Calculated properties

BaYbLuNiO5 (space group Imm2) / MACE-MPA-0 (machine-learned potential) / bulk elastic modulus: 120 GPa
Pb4Cd3SeTe6 (space group C2/m), Sn substituting for Pb (next to 2 Se and 4 Te), 8.33% Sn / LDA / theoretical gap between the highest occupied and lowest unoccupied levels: 0.000 eV
VGaO3 (010) surface (space group #63), thickness t = 12.1 Å / r²SCAN (remark: not the ground state) / conduction band minimum below the vacuum level: 3.45 eV
Sc3MnS6 (space group R3), Zr substituting for Sc (site 1 of 3), 1 in 9 / PBEsol+DMFT / largest persistent d-electron local moment in the paramagnet: 4.429 μB / largest instantaneous d-shell moment m_inst: 4.480 μB
La2Pt2Ge3 (space group #11), K(La) center (9-fold site), 1 of 8 replaced / r²SCAN / cell length a: 4.451 angstrom / lattice constant b: 7.137 angstrom / length of lattice vector c: 9.611 angstrom / mean dopant–neighbour distance over the 9 closest atoms: 3.318 angstrom / change in average atomic volume: 0.666 %
Na2YScSe4 (space group #10), S(Se) center (next to 3 Na, 2 Sc and 1 Y), 12.5% S-doped / AM05 / theoretical widest gap in the density of states around EF: 1.438 eV / theoretical gap between the highest occupied and lowest unoccupied levels: 1.438 eV
AuAl (001) surface (space group #129), thickness t = 10.5 Å / HSE06 (remark: doubtful) / mean density of states in a window of roughly ±0.2 eV centred on EF: 0.187 states/eV per atom
Hf2PdCu2 (space group #127), Cd(Pd) center, 1 of 6 replaced / r2SCAN+rVV10 / mean density of states in a window of roughly ±0.4 eV centred on EF: 0.702 states/eV per atom
Ta2Nb2AsP7 (space group P1) / PBEsol / bulk elastic modulus: 167 GPa
Ru3Ir2 (space group #187), Mn(Ir) center (site 2 of 2), 8.33% Mn-doped / r²SCAN / cell length a: 2.711 angstrom / length of lattice vector c: 21.47 angstrom / mean dopant–neighbour distance over the 12 closest atoms: 2.660 angstrom / change in average atomic volume: -0.843 %
Ga6Al2N7P (space group #156) / r²SCAN / cell length a: 6.466 angstrom / length of lattice vector c: 21.36 angstrom
HfMoZr4N6 (space group #6) / MACE-MPA-0 (machine-learned potential) (remark: doubtful: the cell and its end members may not have kept one structure) / enthalpy of mixing ΔH_mix from the P21/m end members HfZr2N3 and MoZr2N3: -3.529 meV atom⁻¹
KTlTe2 (space group #140), Pb(Tl) center, 1 of 8 replaced / BEEF-vdW (remark: doubtful) / energy of substitution: -0.20 eV
NaZnSO4F (space group #15), V(O)^{0} center (site 2 of 2), vs. pure elements, 32 atoms/cell / r2SCAN+D4 / E_form: 3.09 eV
IrCo5Ni (space group #107) / PBEsol / net magnetization: 1.21 μB/atom
In4SiS4 (space group Cc), Mg substituting for In (site 3 of 4), 1 in 16 / PBEsol / energy of substitution: -0.63 eV
Na4MgGe2Se6 (space group #5), Ca(Na) center (site 4 of 4), 1 of 8 replaced / PBEsol / theoretical widest gap in the density of states around EF: 1.666 eV / theoretical gap between the highest occupied and lowest unoccupied levels: 0.000 eV; vs lab value: undoped Na4MgGe2Se6 (C2): band gap 2.53 eV (UV-vis-NIR diffuse reflectance)
Be2Zn3Se5 (space group #160) / LDA (remark: doubtful: it includes the strain energy of another functional's geometry) / E_form: -0.68 eV per atom
RuCuAl4 (101) surface (space group #123), thickness t = 6.7 Å / LDA / work function Φ: 4.50 eV
K2RuCl4Br2 (space group #139) / PBEsol / E_form: -1.21 eV per atom
NaCuZrTe3 (100) surface (space group #62), thickness t = 14.7 Å / HSE06 / conduction band minimum below the vacuum level: 3.36 eV
stannite Cu2ZnSiSe4, Ga(Zn) center, 1 of 4 replaced / r²SCAN / cell length a: 5.582 angstrom / length of lattice vector c: 10.97 angstrom / mean dopant–neighbour distance over the 4 closest atoms: 2.549 angstrom / change in average atomic volume: 1.126 %
Ta3W3Mo (space group Cm), Nb substituting for W (site 1 of 3), 1 in 12 / r²SCAN / mean density of states in a window of roughly ±0.4 eV centred on EF: 0.667 states/eV per atom
Ga4GeSb2Te (100) surface (space group #121), thickness t = 6.0 Å / r²SCAN / E_surf: 0.66 J m⁻²
CrPt4PdP (space group #123), Ga(Pt) center, 1 of 16 replaced / PBEsol / cell length a: 3.884 angstrom / length of lattice vector c: 6.854 angstrom / mean dopant–neighbour distance over the 2 closest atoms: 2.568 angstrom / change in average atomic volume: 0.529 %
Co2GeSi (space group #146), V(Ge)^{0} center (site 2 of 2), simulation box of 32 atoms / r²SCAN / average outward relaxation of the first-neighbor shell around the defect: -0.033 angstrom / max. displacement of host atoms: 0.172 angstrom
Sc2MnPt9 (space group #123), V(Pt)^{0} center (site 4 of 4), simulation box of 24 atoms / PBEsol / mean density of states in a window of roughly ±0.4 eV centred on EF: 0.675 states/eV per atom / spin polarization P close to the Fermi level: 14.72 % / net spin magnetic moment per cell: 7.739 μB / largest on-site spin moment: 3.824 μB
FeB (space group #63), Bi(Fe) center, 1 of 12 replaced / r²SCAN / cell length a: 3.045 angstrom / lattice constant b: 7.776 angstrom / length of lattice vector c: 2.974 angstrom / mean dopant–neighbour distance over the 7 closest atoms: 2.436 angstrom / change in average atomic volume: 9.200 %
Hf4IrAu (space group #123), In(Au) center, 25% In-doped / r2SCAN+SOC / mean density of states in a window of roughly ±0.4 eV centred on EF: 0.546 states/eV per atom
LaF2I (space group #166), V(I)^{0} center, simulation box of 32 atoms / r2SCAN+D3(BJ) / average outward relaxation of the first-neighbor shell around the defect: -0.017 angstrom / max. displacement of host atoms: 0.063 angstrom
Sc2Zr3Zn2 (space group #160) / r²SCAN / E_form: -0.19 eV per atom
Li2ZnSiS4 (space group I-4), (100) surface, 5.5 Å film / r²SCAN / E_surf: 0.58 J m⁻²